SiSn (Imm2, No. 44), v_Sn[0] (site 3 of 3), 30-atom simulation cell, Sn-rich chemical potentials | SevenNet-0 (machine-learned potential) | formation energy: 0.34 eV
rock-salt BaS(0 0 1) surface, 19.3 Å thick | DFT-PBE | ionization energy: 4.24 eV; vs experimental value: BaS (cubic, Fm-3m): ionisation energy = 4.9 eV (298 K, photoelectric threshold)
SrLa₂In (Fm3̄m, No. 225) | DFT-PBE | volume: 35.0 Å³/atom
Co₃Pd(1 0 0) surface (Imm2, No. 44), 7.7 Å thick | DFT-PBEsol | density of states within about 0.2 eV of the Fermi level: 1.085 states/eV per atom | spin polarisation near the Fermi level: -82.47 % | largest spin moment on one atom: 2.015 μB
monoclinic InGaO3 (C2/m) | DFT (r2SCAN) (remark: doubtful: it includes the strain energy of another functional's geometry) | formation energy: -1.96 eV/atom
LaTi₂TaO₈(1 0 0) surface (I4̄m2, No. 119), 7.1 Å thick | PW91 | ionization energy: 6.89 eV
calcite (CaCO₃), v_Ca[0], 40-atom supercell | DFT-PBE | net spin moment of the cell: 2 μB | largest spin moment on one atom: 0.176 μB
Li₂InGaSe₄ (Pm, No. 6) | DFT (r2SCAN) | theoretical band gap: 0.43 eV
anti-Th3P4-type La₄Sb₃, Bᵢ[0], 28-atom simulation cell, La-rich chemical potentials | LAK (remark: doubtful: it includes the strain energy of another functional's geometry) | formation energy: 1.75 eV
SnSi₃O₈ (C2, No. 5) | DFT (r2SCAN) (remark: doubtful) | hole mass (harmonic mean over directions): 4.007 m_e
TaSe2 (C2/m), sheet, 1 layer | DFT-PBE | work function: 4.91 eV; vs experimental value: TaSe2 (P63/mmc): work function = 5.5 eV (film, 4 layers, in-situ ultraviolet photoemission)
CoNi3Si8 (Cmmm), neutral Si vacancy (next to 2 Co, 2 Ni and 6 Si), 24-atom cell | DFT-PBEsol | density of states within about 0.4 eV of the Fermi level: 0.265 states/eV per atom
NiCuSi (F4̄3m, No. 216), Zn_Cu, sublattice concentration 1/8 | DFT-PBEsol | lattice constant a: 5.380 Å | mean distance from the doped site to its 4 nearest neighbours: 2.331 Å | change in volume per atom: 0.571 %
rock-salt SrTe (Fm3̄m, No. 225) | PET-OMAD-S (machine-learned potential) | volume: 36.1 Å³/atom
anatase (TiO₂), (1 1 0) surface plane, 6.7 Å thick | DFT-PBE | ionization energy: 6.50 eV; vs experimental value: TiO2 (anatase, I41/amd): ionisation energy = 7.3 eV (valence band maximum relative to vacuum)
ZrSnHf₄O₁₂ (I222, No. 23) | DFT-PBEsol | theoretical band gap: 3.92 eV
MnP-type CrP(1 0 0) surface (Pnma, No. 62), 10.7 Å thick | DFT (LDA) (remark: doubtful) | net magnetic moment: 0.03 μB/atom
Ti₃Ta₂NbC₆(1 0 0) surface (C2/m, No. 12), 14.0 Å thick | PW91 (remark: doubtful: it includes the strain energy of another functional's geometry) | surface energy: 3.47 J/m2
Pb2TeSe (Pmc21), (110) surface, 6.4 Å film | DFT (LDA) (remark: doubtful: it includes the strain energy of another functional's geometry) | surface energy: 0.20 J/m2
CoP₂(0 1 0) surface (P2₁/c, No. 14), 11.1 Å thick | r²SCAN+rVV10 | electron affinity: 5.16 eV
SnGeSi8C10 (C222) | PET-OMat-S (machine-learned potential) | shear modulus (Hill average): 163.5 GPa | Young's modulus (Hill average): 381.8 GPa | highest zone-centre vibration of the computed cell: 880.3 cm⁻¹ | energy of mixing from SnSi4C5 and GeSi4C5 in the I-4m2 structure: 4.173 meV/atom
Ta3NbO10 (Amm2), neutral Ta vacancy (site 1 of 3), 28-atom cell, from the pure elements | DFT-PBE | formation energy: 18.52 eV
TaWMo₂Se₈ (P6̄m2, No. 187), Hᵢ[0], 36-atom cell, μi = μi(pure element) | DFT (LDA) (remark: doubtful: it includes the strain energy of another functional's geometry) | formation energy: 0.60 eV
In₄AsP₃ (P4̄3m, No. 215) | DFT (r2SCAN) | lattice constant a: 5.955 Å